Calculated properties

MACE-MPA-0 (machine-learned potential) run on cubic Mo2NbAl [Fm-3m] finished: GH = 17.28 GPa, VRH Young's modulus = 50.00 GPa, C11 = 157.4 GPa, C12 = 156.4 GPa, C44 = 55.26 GPa, polycrystalline Poisson's ratio ν (Hill average) = 0.447
DFT-PBEsol run on Sn2CO2 [I-4m2], at 3 GPa finished: length of lattice vector a = 3.462 Å, cell length c = 11.51 Å, density = 6.774 g/cm^3, mean NN distance = 2.026 Å, distance from oxygen to the closest atom in its first coordination shell = 1.999 Å, longest O bond length in the first coordination shell = 1.999 Å
DFT-PBE run on Ru3HgC [Pm-3m], -3% uniaxial strain along [110], other dimensions held (remark: doubtful) finished: net spin moment = 0.03 μB/atom
DFT (LDA) run on trigonal Ga2InSb2As [P3m1], at 6 GPa finished: V/N = 25.4 Å³ per atom
DFT-PBE run on orthorhombic AlFe2Nd2 [Cmce] finished: V/N = 20.8 Å³ per atom
DFT-r2SCAN run on rhombohedral GaScY2N4 [R3m] finished: mh* (harmonic average over directions) = 0.606 m_0
DFT-HSE06 run on orthorhombic Zr2LaKO6 [Pmm2] finished: theoretical bandgap = 4.78 eV
AM05 run on tetragonal TiBiKO4 [P4/nmm] (remark: without LO-TO splitting) finished: highest optical phonon frequency at Γ = 861 1/cm
r2SCAN+rVV10 run on WMo3O12 [Pm], -1.2% biaxial strain in the (001) plane (remark: without LO-TO splitting) finished: highest optical phonon frequency at Γ = 1066 1/cm
DFT-PBEsol run on orthorhombic PbB2CGe [Ima2], at 9 GPa finished: longest Ge bond length in the first coordination shell = 2.152 Å, change in cell volume = -10.56 %
PBE+D3 run on rhombohedral Ga3In2PAs4 [R3m] finished: lowest ω_opt(Γ) (< 0 if imaginary) = 37.71 1/cm
DFT-PBE run on monoclinic Sn4Cu3Au4Pd [C2/m], +0.8% [010] uniaxial strain finished: theoretical bandgap = 0.00 eV
DFT (LDA) run on orthorhombic In8SeSTe6 [Cmm2], +3% [010] uniaxial strain (remark: doubtful: the gap is so narrow that the bands may be crossed or inverted) finished: theoretical lowest direct bandgap = 0.037 eV
r2SCAN+rVV10 run on CdI2-type titanium(IV) telluride, under biaxial strain of +3% in the (0001) plane finished: V/N = 28.3 Å³ per atom [experimental value: unstrained TiTe2 (P-3m1): volume = 26.76 Å³/atom (diffraction)]
DFT-PBEsol run on MoWS4, free-standing 2D crystal, +6% in-plane uniaxial strain perpendicular to the shortest lattice vector finished: electron affinity χ = 4.39 eV
RPBE+D3 run on zinc-blende ZnSe [F-43m], under biaxial strain of -2% in the (001) plane finished: energy relative to the unstrained structure = 4.460 meV/atom, avg. in-plane stress (+ = tension) = -1.460 GPa
EAM (force field) run on orthorhombic Al5Ti3 [Pmmm], under biaxial strain of +3% in the (001) plane finished: V/N = 17.1 Å³ per atom
AM05 run on hexagonal GaInO2 [P-6m2] (remark: doubtful: it includes the strain energy of another functional's geometry) finished: ΔEf = -1.20 eV/atom
MACE-MPA-0 (machine-learned potential) run on HfZrNb2N4 [Pmmm], +1.5% biaxial strain in the (100) plane finished: energy relative to the unstrained structure = 6.179 meV/atom, avg. in-plane stress (+ = tension) = 5.680 GPa
DFT-r2SCAN run on pyrochlore lanthanum dititanate [Fd-3m], +1% [110] uniaxial strain finished: density = 5.660 g/cm^3, mean NN distance = 2.065 Å, distance from titanium to the closest atom in its first coordination shell = 1.988 Å, longest Ti bond length in the first coordination shell = 2.010 Å, ⟨ε⊥⟩ = -0.278 % [experimental value: unstrained La2Ti2O7 (P21): density = 5.6 g/cm³]
DFT-PBEsol run on tetragonal hafnium germanate [P4/nbm] finished: incompressibility = 247 GPa [experimental value: HfGeO4 (I41/a): bulk modulus = 242 GPa]
DFT (LDA) run on rhombohedral Ga2AlInO6 [R3] finished: V/N = 10.0 Å³ per atom
DFT (LDA) run on monoclinic Ni3Fe3Se8 [C2/m], under biaxial strain of -3% in the (001) plane finished: length of lattice vector a = 11.18 Å, b = 3.412 Å, cell length c = 12.02 Å, density = 7.899 g/cm^3, mean NN distance = 2.302 Å, distance from selenium to the closest atom in its first coordination shell = 2.271 Å
DFT-PBEsol run on cubic Ca3GeO [Pm-3m], at the lattice parameters of Ca3PbO finished: mean NN distance = 2.602 Å, mean distance d_avg of the 12 nearest atoms from the Ge site = 3.398 Å
PET-OMat-S (machine-learned potential) run on rhombohedral AlInSb2 [R3m] finished: C44 = 19.23 GPa, polycrystalline Poisson's ratio ν (Hill average) = 0.287, Vickers hardness predicted by an empirical model = 3.266 GPa, longitudinal wave velocity of the polycrystalline aggregate = 3.877 km/s, vt (polycrystal) = 2.120 km/s, Debye temperature from elastic constants = 218.9 K
PBE+D3(BJ) run on monoclinic VInTe4 [P21/m], ferromagnetic order finished: length of lattice vector a = 6.974 Å, b = 3.661 Å, cell length c = 12.86 Å, density = 6.970 g/cm^3, mean NN distance = 2.784 Å, angle between the a and c axes of the conventional cell = 101.1 °
DFT-PBEsol run on wurtzite magnesium monosulfide finished: length of lattice vector a = 4.027 Å, cell length c = 6.418 Å, density = 2.077 g/cm^3, mean NN distance = 2.445 Å [experimental value: MgS (cubic, Fm-3m): density = 2.68 g/cm³ (298 K)]
MACE-MPA-0 (machine-learned potential) run on Ba2SrTi3O9 [Pmm2], +2% uniaxial strain along [010], other dimensions held finished: energy relative to the unstrained structure = 4.102 meV/atom, uniaxial tensile stress (negative in compression) = 4.866 GPa
rev-vdW-DF2 run on monoclinic Mo2TiWS8 [Pm] finished: theoretical bandgap = 0.00 eV
rev-vdW-DF2 run on BN [Fmm2], -1.5% biaxial strain in the (010) plane finished: longest N bond length in the first coordination shell = 1.428 Å, lattice strain perpendicular to the (010) planes = -0.146 %
DFT-PBEsol run on tetragonal Ge5OSe4 [I4/mmm] finished: ΔEf = -0.25 eV/atom
HSE06@PBE run on tetragonal SnSiGe2 [I-42d], under biaxial strain of -1% in the (001) plane finished: theoretical bandgap = 0.94 eV